tetragonal BeAs2O6 (P4_2/mnm) was studied in HSE06, where its calculated minimum direct band gap equals 3.52 eV and its calculated fundamental gap including spin–orbit effects equals 3.52 eV.

Within r²SCAN, FeCo4Ni3 (R-3m) is found to have a net magnetic moment μ of 1.53 μB/atom.

Pr2RuZn4 (P4/nmm) was studied in r²SCAN (remark: 4f moments left out), where its net magnetic moment μ equals 0.00 μB/atom.

Within r²SCAN, rhombohedral hafnium lead carbide (R-3m) is found to have an E_f of -0.68 eV/atom.

hexagonal DyHS (P-6m2) was studied in r2SCAN+rVV10 with independent particles and HSE06's gap, at 589 nm (remark: 4f levels left out), where its birefringence Δn at 589 nm for a photon energy below the direct gap equals 0.060 and its real part of the refractive index at 589 nm (provided the direct gap exceeds the photon energy) equals 2.76.

Within HSE06, tetragonal AuMgAgSiTe4 (I-4) is found to have a calculated band gap of 1.43 eV.

1T-MoTe2 (P-3m1) was studied in vdW-DF-cx, where its E_f equals -0.09 eV/atom. Experiment gives MoTe2 (P21/m) a formation enthalpy of -0.2902 eV/atom (powder, 298.15 K, quoted from O'Hare and Hope).

monoclinic ZrScLaBaO6 (C2/m) was studied in r²SCAN, where its compression modulus equals 160 GPa.